First-principles data

CuIn4 (Im-3m, No. 229)
functional: r²SCAN+rVV10
compression modulus: 56 GPa

Mg4Te3S (P-4m2)
functional: r²SCAN+rVV10
compression modulus: 43 GPa

In2GaSn (P4/mmm, No. 123)
functional: r²SCAN+rVV10
compression modulus: 50 GPa

cubic BAs (F-43m)
functional: DFT (PBEsol)
compression modulus: 140 GPa
experiment: bulk modulus 148 GPa (zinc blende)

Li2ZnSiS4 (Pc, No. 7)
functional: DFT (r2SCAN)
compression modulus: 47 GPa

Ti2VO4 (C2/c, No. 15)
functional: r²SCAN+U
compression modulus: 173 GPa

Ti2CuAl5 (Pbam, No. 55)
functional: DFT (r2SCAN)
compression modulus: 123 GPa

KHgAs (P63/mmc)
functional: r²SCAN+rVV10
compression modulus: 32 GPa

Na12LiIn6 (R-3, No. 148)
functional: r²SCAN+rVV10
compression modulus: 18 GPa

chalcopyrite BeSiAs2 (I-42d)
functional: DFT (r2SCAN)
compression modulus: 84 GPa

TaVO5 (Pnma, No. 62)
functional: DFT (r2SCAN)
compression modulus: 124 GPa

CsPO3 (P21/c, No. 14)
functional: r²SCAN+rVV10
compression modulus: 31 GPa

CuGa3As2Te2 (P-4m2, No. 115)
functional: r²SCAN+rVV10
compression modulus: 66 GPa

Pd6CuTe (Fm-3m, No. 225)
functional: DFT (r2SCAN)
compression modulus: 161 GPa

Ca3Sc2Ge3O12 garnet
functional: DFT (r2SCAN)
compression modulus: 131 GPa

Ba2IrGe (R3m, No. 160)
functional: r²SCAN+rVV10
compression modulus: 22 GPa